Computed values

AgTiF5 (Imm2) | r2SCAN | magnetization M: 0.00 Bohr magnetons per atom
lithium strontium orthosilicate (I-42m) | r2SCAN | shear modulus G: 56 GPa | E: 142 GPa
LiBeP (P4/nmm) | the RPA on the volume (on PBEsol's orbitals) | equilibrium volume V0 within the random phase approximation (RPA): 12.90 Å3/atom [observed: volume 13.15 Å³/atom (diffraction)]
rock-salt silver monochloride | HSE06 | theoretical direct band gap: 4.62 eV [observed: smallest direct gap 5.15 eV]
BaSiOS2 (Ama2) | r2SCAN+rVV10 | density ρ: 3.46 g/cc | atomisation energy per atom: 5.41 eV atom⁻¹
Co5O8 (Cmc2_1) | r2SCAN+U | maximum atomic magnetic moment μ_max: 2.42 μ_B | saturation magnetization: 0.00 T
TaBe2 (P6_3/mmc) | r2SCAN | maximum atomic magnetic moment μ_max: 0.08 μ_B | saturation magnetization: 0.04 T | Fermi-level spin polarization magnitude: 47 % | energy of the lowest non-ferromagnetic order relative to the ferromagnetic state: 1 meV per magnetic atom
RuVO4 (Cm) | r2SCAN | atomic volume: 10.2 Å3/atom
CdThF6 (C2/m) | HSE06 | theoretical energy gap: 7.22 eV
ordered Hg0.75Zn0.25I (P-1) | HSE06 | theoretical direct band gap: 2.11 eV
orthorhombic CsAgCl2 | PBEsol | atomic volume: 28.6 Å3/atom [observed: volume 29.84 Å³/atom (diffraction)]
SrFe(SO4)2 (P-1) | PBEsol+U+V (U and V by linear response) | Eg (PBEsol+U+V): 5.65 eV